Calculated properties

| compound | space group | case | method | remark | result | lab value |
|---|---|---|---|---|---|---|
| HfO4Zr | Pc, #7 | complex of Hf-site Mg and O-site C, polar o-phase, (001) planes stacked Hf/Zr/Hf/Zr, q = +1, spin state S = 1/2, O site with a first shell of 2 Hf + 1 Zr at d_avg = 2.11 Å, local symmetry ~C1 | r2SCAN on HSE06 geometries | this charge is never the stable one | integrated spin density summed over all C sites 0.56 electrons; integrated spin density summed over all Hf sites 0.06 electrons; integrated spin density summed over all Mg sites 0.02 electrons; integrated spin density summed over all O sites 0.29 electrons; integrated spin density summed over all Zr sites 0.07 electrons | - |
| sheet of NbOI2-type NbOClI, Cl side up and I side down | - | paraelectric phase, fully relaxed | r2SCAN+rVV10 | not checked against measurements | energy relative to the polar phase 11.30 meV per 8-atom cell | - |
| a bilayer of boron phosphide on MoSSe (Se-Mo-S from the bottom) in AbA Ac stacking | - | sites lettered from the bottom, anions in capitals, strained to a common lattice | optB86b-vdW | not checked against measurements | potential step ΔV (upper minus lower vacuum) -578.4 mV | - |
| pristine molybdenum (110) substrate | - | N atom (bonded to 2 C and Mo) of intact adsorbed Mo(NMe2)4, at a coverage of 0.89/nm² | PBEsol ΔSCF on r2SCAN+rVV10 geometries | its lab check passed, but had no case like this; partly dissociated, with a bond stretched by over 18% | EB(N 1s) (EF = 0, calibrated to one experimental line) 398.13 eV | - |
| Si (001) (2×1 phase, H-capped elsewhere) | - | gain peak (mostly the symmetric C-H stretch of CH3 bonded to Si) in the infrared difference spectrum (after less before, reacting groups only, field normal to the surface, 20 cm-1 line width) of the step SiH3CH3(g) → SiH3* + CH3* (at the two atoms of one dimer (bare Si and bare Ge)), computational cell 2.4 nm² in area | r2SCAN+rVV10 | the product may have lower forms | vibrational frequency in the harmonic approximation 3012 cm-1 | - |
| amorphous In-Ga-Zn oxide (In:Ga:Zn = 3:1:1) | - | O atom (neighbours Ga at 1.88 Å (which has 4 O), Zn at 2.14 Å (4 O), In at 2.14 Å (5 O), In at 2.18 Å (6 O); 2.6 Å from the defect) at an O vacancy (charge 0; the missing O was bonded to 2 In and 2 Zn; nearest metals Zn at 1.4 Å, Zn at 1.5 Å, In at 2.4 Å, In at 2.6 Å and Zn at 3.6 Å), 1 eV broadening, energy scale calibrated to ZnO's measured peak | r2SCAN with half a core hole | such values missed their lab check; a learned potential made the glass | oxygen K-edge photoabsorption onset (defined by σ reaching 0.25 Mb) 531.97 eV; O K-edge XAS intensity-weighted average energy (IWAE, 528–548 eV) 538.56 eV; position of the 1st of 2 absorption peaks at the O K edge 535.2 eV; energy of the 2nd of 2 maxima in the oxygen K-edge X-ray absorption spectrum 538.3 eV | - |
| vacancy-compensated antipolar Pbca-Hf0.5Zr0.5O2 (6.25 cation% La, 3.12 cation% Ce, 1.56% of O sites vacant) | - | relaxed lattice parameters and positions (zero stress), one Zr15Hf14La2CeO63 SQS, no configurational averaging | r2SCAN+rVV10 | - | effective CN of La 6.6; mean bond length of lanthanum atoms 2.392 Å; effective CN of Hf 6.7; mean bond length of hafnium atoms 2.130 Å; effective CN of Zr 6.7; mean bond length of zirconium atoms 2.152 Å | - |
| amorphous Sc2O3 | - | one He atom, at one cell's lowest site, centred 2.1 Å from the nearest atom of the undisturbed glass, closest contact He to Sc 2.14 Å | r2SCAN+rVV10 | not checked against measurements; a learned potential made the glass | solution energy E_sol (gas-phase reference, negative = bound) 0.53 eV; ZPE correction to the solution energy 0.07 eV | - |
| gas-phase dissociative ionization e⁻ + NbO(OH)(OiPr)2 → NbO(OiPr)2 + OH⁺ + 2 e⁻ | - | - | r2SCAN-D4//ωB97X-D3(BJ) | not checked against measurements | thermodynamic threshold energy at 0 K 18.06 eV | - |
| reaction Co(Me-amd)2(g) + 2 SiH3N(CH3)2(g) → CoSi2(s) + 2 CH3CHNCH3(g) + 2 CH3NCH2(g) + 2 HCN(g) + 5 H2(g) | - | Me-amd: N,N'-dimethylacetamidinate | optB88-vdW//rev-vdW-DF2 | this method missed its lab check, putting depositions too far uphill | electronic energy of reaction 4.12 eV; reaction Gibbs energy at 200 °C with all gaseous species at partial pressures of 1 bar -1.79 eV; reaction Gibbs energy at 300 °C with all gaseous species at partial pressures of 1 bar -2.82 eV; reaction Gibbs energy at 400 °C with all gaseous species at partial pressures of 1 bar -3.86 eV | - |
| pristine copper (111) substrate | - | C atom (bonded to 3 H and N; one of 4 alike) of intact adsorbed W(NtBu)2(NMe2)2, at a coverage of 0.67/nm² | RPBE ΔSCF on r2SCAN+rVV10 geometries | its lab check passed, but had no case like this | EB(C 1s) (EF = 0, calibrated to one experimental line) 285.47 eV | - |
| single-layer NbOI2 with the NbOI2 structure | - | +2% strain along the halide-bridged axis only, chain axis clamped, geometry relaxed from a polar starting point | HSE06 on r2SCAN+rVV10 geometries | not checked against measurements | computed bandgap energy 1.75 eV | - |
| clean monoclinic HfO2(-111) surface | - | B atom (bonded to 3 F, and to O of the surface) of intact adsorbed BF3, at a coverage of 0.76/nm² | r2SCAN ΔSCF on r2SCAN+rVV10 geometries | not checked against measurements | XPS chemical shift of B 1s vs. B bonded to 3 F in BF3(g) -3.66 eV; B 1s CLS in the initial-state approximation, relative to B bonded to 3 F in an isolated BF3 molecule -1.11 eV; B 1s BE shift due to final-state effects, referenced to B with 3 bonded F neighbors in BF3 vapor -2.55 eV | - |
| gaseous Ir(CO) | - | name: carbonyliridium | G0W0@ωB97X-D3(BJ)//ωB97X-D3(BJ) | not checked against measurements | ionization energy of occupied level 1, counted from the highest, degenerate levels grouped 8.2 eV; ionization energy of occupied level 2, counted from the highest, degenerate levels grouped 8.8 eV; ionization energy of occupied level 3, counted from the highest, degenerate levels grouped 9.0 eV; ionization energy of occupied level 4, counted from the highest, degenerate levels grouped 9.2 eV; ionization energy of occupied level 5, counted from the highest, degenerate levels grouped 9.7 eV; ionization energy of occupied level 6, counted from the highest, degenerate levels grouped 10.2 eV | - |
| the gas-phase ligand exchange Ti(N(CH3)2)2Cl2 + Si2H6 → TiH(N(CH3)2)Cl2 + CH3N(CH3)SiH2SiH3 | - | - | PBE0-D3(BJ)//ωB97X-D3(BJ) | not checked against measurements | enthalpy of reaction at 298 K 90.8 kJ mol⁻¹ | - |
| CaNiIn4 | Cmcm | - | PBEsol | - | unit cell dimension a 4.3713 Å; unit-cell edge length b 16.528 Å; c lattice constant 7.2557 Å | a = 4.401, b = 16.549, c = 7.294 Å (diffraction, on the paper's own axes) |